[r2SCAN+U+rVV10] AuFe2RbCl8 (#2): Néel temperature = 21 K, T_ord (mean field) = 32 K, Weiss temperature = -41 K, total magnon bandwidth W_mag = 3.7 meV, highest magnon speed = 2.5 km/s, lowest spin-wave speed c_min = 0.45 km/s
[r2SCAN+U] Mo2ScCaO8 (#82): Néel temperature = 3.7 K, T_ord (mean field) = 8.2 K, Weiss temperature = -4.5 K
[r2SCAN+U] NiLiO2 (#14): Néel temperature = 20 K, T_ord (mean field) = 28 K, Weiss temperature = 1.6 K, total magnon bandwidth W_mag = 24 meV, highest magnon speed = 5.4 km/s; vs experiment: NiLiO2 (R-3m): Curie-Weiss temperature 29 K (with a little nickel in lithium's place, from the magnetic susceptibility, on a powder)
[r2SCAN+U] CuRb4Ge2O7 (#2): Néel temperature = 0.55 K, T_ord (mean field) = 2.2 K, Weiss temperature = -2.3 K, total magnon bandwidth W_mag = 1.2 meV, highest magnon speed = 1.3 km/s, lowest spin-wave speed c_min = 0.06 km/s
[r2SCAN+U] FeZnP2O7 (#2): Néel temperature = 6.6 K, T_ord (mean field) = 15 K, Weiss temperature = -0.078 K, total magnon bandwidth W_mag = 2.8 meV, highest magnon speed = 0.70 km/s, lowest spin-wave speed c_min = 0.09 km/s
[r2SCAN+U] Fe3Si2O8 (P21/c): Néel temperature = 128 K, T_ord (mean field) = 280 K, Weiss temperature = -347 K; vs experiment: Néel temperature 160 K (laihunite, M2 sheets; M1 iron orders only below 80 K)
[r2SCAN] InAgF5 (#71): Néel temperature = 15 K, T_ord (mean field) = 64 K, Weiss temperature = -108 K
[r2SCAN] GdO2 (#12): Néel temperature = 4.1 K, T_ord (mean field) = 8.4 K, Weiss temperature = -16 K, total magnon bandwidth W_mag = 0.70 meV, highest magnon speed = 0.34 km/s, lowest spin-wave speed c_min = 0.08 km/s